Computed values

We ran r2SCANh on NaI [Pm-3m] and found that its calculated band gap is 3.66 eV. In the lab, NaI (phase not stated) shows a band gap of 5.9 eV (Tl-activated phosphor host). When SnSi11 [C222] (biaxial ε∥ = +1.6%, (001) plane) is calculated with PBEsol, the calculated band gap is 0.00 eV. We ran HSE06@PBE on wurtzite-derived magnesium germanium nitride (uniaxial strain ∥ [001]: +0.75%) and found that its calculated band gap is 4.10 eV. In the lab, MgGeN2 (Pna21) shows a band gap of 4.28 eV (film, optical transmittance). When Cs2NaAlCl6 [Fm-3m] is calculated with HSE06, the calculated band gap is 5.59 eV. When LaYS3 (lanthanum yttrium sulfide) [P3m1] is calculated with SCAN, the calculated band gap is 2.52 eV. Measurements on LaYS3 (P21/m) find a band gap of 2.0 eV (at an unstated temperature). We ran PBEsol on an atomically thin sheet of Ba3SnO4 (uniaxially strained by +2% along a shortest lattice vector, transverse dimensions unchanged) (remark: doubtful) and found that its calculated band gap is 0.75 eV. We ran PBEsol on CuAu-I GaAlAs2 ((001) biaxial strain, ε∥ = +2%, ε⊥ = 0) and found that its calculated band gap is 0.70 eV. When Ag2PdGe [P3m1] (at 5 GPa) is calculated with r²SCAN, the calculated band gap is 0.00 eV. We ran PW91 on TiSiO4 [Cmmm] and found that its calculated band gap is 1.06 eV. We ran GFN1-xTB (tight binding) on MoWSe4 [P-3m1] (+2.4% uniaxial strain along [11-20], other dimensions held) and found that its calculated band gap is 0.83 eV. Experiment gives Mo0.5W0.5Se2 (monolayer, P63/mmc) an optical gap of 1.65 eV (monolayer, 12 K, photoluminescence). We ran HSE06@PBE on an atomically thin sheet of W2Mo2Se3STe4 (+1% in-plane biaxial strain) and found that its calculated band gap is 1.63 eV. When La3Ir8Ag [R3m] is calculated with PBE, the calculated band gap is 0.00 eV. We ran r2SCAN+D3(BJ) on Al4S3Se3 [P2/m] and found that its calculated band gap is 1.04 eV. When LaPb3 [Pm-3m] (lattice fixed to that of LaIn3) is calculated with PBE, the calculated band gap is 0.00 eV. In the lab, unstrained LaPb3 (Pm-3m) shows a band gap of 0 eV (a metal, no gap). We ran PBEsol on HgZnS2 [P3m1] (at 3 GPa) and found that its calculated band gap is 0.46 eV. When AgGaS2 (AGS) [Pmn2_1] is calculated with LDA, the calculated band gap is 0.00 eV. In the lab, AgGaS2 (chalcopyrite, I-42d) shows a band gap of 2.73 eV (300 K). We ran GW (G0W0@PBE) on NaNbO3 (sodium niobium oxide) [R3m] (biaxial ε∥ = +1.5%, (0001) plane) and found that its calculated band gap is 3.90 eV. Measurements on unstrained NaNbO3 (Pbcm) find a band gap of 3.4 eV (photoconductivity). When VNF [Cmmm] (lattice fixed to that of NbNF) is calculated with HSE06, the calculated band gap is 0.00 eV. We ran HSE06 on matlockite-type BaFCl and found that its calculated band gap is 6.82 eV. When InAlPAs [P3m1] (+0.5% biaxial strain in the (0001) plane) is calculated with GW (G0W0@PBE), the calculated band gap is 1.91 eV. We ran PBE on ferroselite (iron diselenide) (uniaxially strained by +2.4% along [010], zero transverse strain) (remark: doubtful: the k-points may have missed a band edge, or a crossing of bands) and found that its calculated band gap is 0.35 eV. Measurements on unstrained FeSe2 (orthorhombic, Pnnm) find a band gap of 1.0 eV. When NiRu [P4/mmm] is calculated with LAK, the calculated band gap is 0.00 eV. We ran HSE03 on an atomically thin sheet of Sb6STe8 (+1.6% in-plane biaxial strain) and found that its calculated band gap is 0.70 eV. We ran WC on HfWCSi [R3m] (biaxial ε∥ = +1.6%, (0001) plane) and found that its calculated band gap is 0.00 eV.